Calculated properties

Hf3InO (space group Cmcm), +3% biaxial strain in the (001) plane by MACE-MPA-0 (machine-learned potential) => volume 18.2 Å³/atom
Ba3SrFe2Se9 (barium strontium iron selenide) (space group P3m1), at a pressure of 1.5 GPa by r²SCAN (remark: not the ground state) => near-Fermi-level density of states (DOS, window half-width ≈ 0.4 eV) 0.481 states/eV per atom, largest atomic spin magnetic moment 3.429 μB, spin polarisation near the Fermi level -0.26 %
TiCr5Al2 (space group P-4m2) by PET-OMat-S (machine-learned potential) (remark: without LO-TO splitting) => ω_max(Γ) 397 cm⁻¹
ordered PtSi0.25Ge0.75 (space group R3m), lattice fixed to that of Sn4SiGe3 by LDA (remark: doubtful: a control may not isolate what it is meant to, or may not be quite as described) => near-Fermi-level density of states (DOS, window half-width ≈ 0.2 eV) 0.302 states/eV per atom
Rh-Pt compound Rh2Pt7 (space group Fmmm) by PBEsol+DMFT => largest paramagnetic-state d-shell local moment at long times 0.285 μB, largest instantaneous d-shell moment m_inst 1.309 μB, QP mass enhancement 1.106
Zr2NiGeSi (space group C2/m), (001) plane strained biaxially by +1.2% by r²SCAN => maximum distance from Ni to its first-shell neighbors 2.454 Å, strain perpendicular to the (001) plane -1.122 %
Co-Pt compound CoPt (space group P-3m1), (0001) plane strained biaxially by -0.5% by MS0 => near-Fermi-level density of states (DOS, window half-width ≈ 0.2 eV) 0.626 states/eV per atom, ⟨v_F⟩ 5.223 10⁵ m/s, spin polarisation near the Fermi level -44.85 %, largest atomic spin magnetic moment 2.053 μB [expt.: unstrained CoPt (CuAuI type, P4/mmm): ordered moment = 1.6 μB (for Co, ordered)]
MoO3 (molybdenum oxide) (space group Cmcm), (100) plane strained biaxially by -0.8% by HSE06 => calculated E_g 1.12 eV [expt.: unstrained MoO3 (Pnma): band gap = 2.8 eV (powder, diffuse reflectance)]
CrFe5Si2 (chromium iron silicide) (space group I4/mmm), lattice fixed to that of CrFe5Al2 by PET-OMat-S (machine-learned potential) => elastic stiffness constant C11 256.6 GPa, elastic stiffness constant C12 24.25 GPa, elastic stiffness constant C13 145.8 GPa, elastic stiffness constant C33 145.3 GPa, elastic stiffness constant C44 119.4 GPa
RbKCdO2 (space group I4mm), -1.5% biaxial strain in the (001) plane by r²SCAN => m_h* (harmonic average over directions) 2.042 m_0, median optical excitation energy 5.932 eV, strain energy 1.696 meV/atom, direction-averaged in-plane stress σ_ip (positive for tension) -0.678 GPa
Pt5PbP (platinum lead phosphide) (space group P4/mmm), (110) plane strained biaxially by +2.4% by PBEsol => volume 16.7 Å³/atom
Zr2VN3 (space group Immm), +1% uniaxial strain along [100] by PBEsol => maximum distance from Zr to its first-shell neighbors 2.272 Å, ⟨ε_⊥⟩ -0.273 %
Ga2B2N3Sb (space group P3m1) by HSE06 (remark: doubtful: it includes the strain energy of another functional's geometry) => formation energy per atom 0.04 eV atom⁻¹
Cs2KRbMg2Cd2Sb4 (space group Fmm2) by HSE06 => electron effective mass m* 0.17 m_0
MoP2 (molybdenum phosphide) (space group Pa-3) by PBEsol => volume 17.2 Å³/atom
Ba-Zn-Ga compound Ba2ZnGa (space group Imm2) by HSE06 => formation energy per atom -0.24 eV atom⁻¹
Ni-Au compound Ni2Au (space group P-3m1), lattice fixed to that of Rh2Au by LDA => calculated E_g 0.00 eV
Ti-Ru-Ni-Bi compound Ti2RuNiBi2 (space group I-42d) by BLYP => m_h* (harmonic average over directions) 0.701 m_0
Hg2MgZnSe4 (mercury magnesium zinc selenide) (space group Fmm2) by HSE06 => calculated E_g 1.22 eV
Sc-Mn-Rh compound Sc2MnRh3 (space group Cmmm) by MS-B86bl (remark: doubtful: it includes the strain energy of another functional's geometry) => formation energy per atom -0.80 eV atom⁻¹
CdGa4Se7 (cadmium gallium selenide) (space group C2/c) by r²SCAN => unit cell dimension a 16.57 Å, lattice parameter b 11.27 Å, unit cell dimension c 6.972 Å, density 4.919 g cm⁻³, mean nearest-neighbour distance 2.419 Å, cell angle beta (conventional cell) 101.7 °
CHN (space group I4mm), at a pressure of 4 GPa by optB88-vdW => frequency of the lowest Γ-point optical mode (negative values denote imaginary frequencies) 294.1 cm⁻¹
Ta-In compound Ta5In3 (space group Cmmm) by PBEsol => Debye temperature derived from elastic moduli 277.1 K
La2Ni4CoSi3 (lanthanum nickel cobalt silicide) (space group P-4m2) by SevenNet-l3i5 (machine-learned potential) => frequency of the lowest Γ-point optical mode (negative values denote imaginary frequencies) 53.53 cm⁻¹